Compound, Space group, System, Functional, Remark, Result, experimental value
Ce2N2Se, P-3m1, -3% biaxial strain in the (0001) plane, PBEsol, without LO-TO splitting, highest Γ-point phonon frequency 448 1/cm, -
MoP2, "C2/m, No. 12", -3% biaxial strain in the (001) plane, HISS, -, calculated E_gap 0.00 eV, "unstrained MoP2 (orthorhombic Cmc21): band gap 0 eV (metallic, no gap)"
Ge3S3SeTe2, "P31m, No. 157", -, r²SCAN+D3(BJ), without LO-TO splitting, highest Γ-point phonon frequency 327 1/cm, -
SrAg2O2, "I41/amd, No. 141", -, r2SCAN, doubtful: two programs disagree under PBEsol, wavenumber of the lowest-lying optical phonon at the Brillouin zone centre (negative if imaginary) 33.20 1/cm, -